Computed values

According to DFT-PBE, trigonal ordered Si0.5Ge0.5 [P3m1, trigonal] (uniaxial strain ε = -0.5% along [1-100]) has a calculated smallest direct gap of 0.566 eV.
At the DFT (LDA) level, As3GaN4 [P3m1] shows a calculated smallest direct gap of 0.520 eV.
At the DFT-PBE level, monoclinic ordered Sc0.5In0.5N [C2/m, monoclinic] (+3% equibiaxial strain in (001)) shows a calculated smallest direct gap of 1.027 eV.
According to DFT (LDA), trigonal ordered MoSe0.5Te1.5 [P3m1, trigonal] (-0.75% equibiaxial strain in (0001)) has a calculated smallest direct gap of 0.902 eV.
At the HSE06@PBE level, molybdic oxide-II [P2_1/m, monoclinic] (uniaxial strain ε = -0.5% along [010]) shows a calculated smallest direct gap of 4.322 eV. Experimentally, MoO3 (orthorhombic alpha-MoO3, Pnma) has a smallest direct gap of 3.2 eV (nanostructure, diffuse reflectance spectroscopy).
At the PBE0@PBE level, trigonal ordered In0.25Ga0.75N [P3m1, trigonal] shows a calculated smallest direct gap of 2.081 eV. Experiment gives In0.25Ga0.75N (alloy, P63mc) a band gap of 2.55 eV (film, 105 nm, 295 K, optical transmission).
According to PBE0, trigonal ordered WS0.5Te1.5 [P3m1, trigonal] has a calculated smallest direct gap of 1.638 eV.
At the DFT-HSE06 level, a 2D slab of Bi2SeTe2 shows a calculated smallest direct gap of 1.748 eV.
At the DFT (LDA) level, hexagonal ordered Ge1.5Si1.5N4 [P-6, hexagonal] (uniaxial strain ε = +1% along [0001]) shows a calculated smallest direct gap of 2.864 eV.
At the PBE+rVV10L level, monoclinic InNaI2O6 [Pc, monoclinic] (using the NaLiI2O6 cell parameters) shows a calculated smallest direct gap of 0.732 eV.
At the DFT-HSE06 level, GeSe [Pnma] (on the lattice of GeS) shows a calculated smallest direct gap of 0.771 eV. Experiment gives unstrained GeSe (orthorhombic layered, Pnma) a smallest direct gap of 1.21 eV (300 K, photoreflectance).
At the DFT-PBEsol level, 2H-copper(I) gallium oxide (-1.5% equibiaxial strain in (0001)) shows a calculated smallest direct gap of 1.668 eV. Measurements on CuGaO2 (Pna21) find an optical gap of 1.47 eV (at an unstated temperature, by diffuse reflectance, on a powder).
At the r²SCAN+rVV10 level, orthorhombic YSc4N5 [Immm, orthorhombic] shows a calculated smallest direct gap of 0.865 eV.
At the DFT-HSE06 level, rhombohedral GaInSc2Se6 [R3, rhombohedral] (+2% equibiaxial strain in (0001)) shows a calculated smallest direct gap of 1.514 eV.
At the DFT-HSE06 level, a 2D slab of cadmium(II) chloride (CdCl2) (uniaxial strain of +2% in the sheet plane, transverse to the shortest primitive vector) shows a calculated smallest direct gap of 5.236 eV.
At the r²SCAN+D3(BJ) level, 6H-carborundum (relaxed from P63mc polymorph 2) shows a calculated smallest direct gap of 3.579 eV. Experiment gives SiC (cubic, F-43m) a smallest direct gap of 6.0 eV (300 K).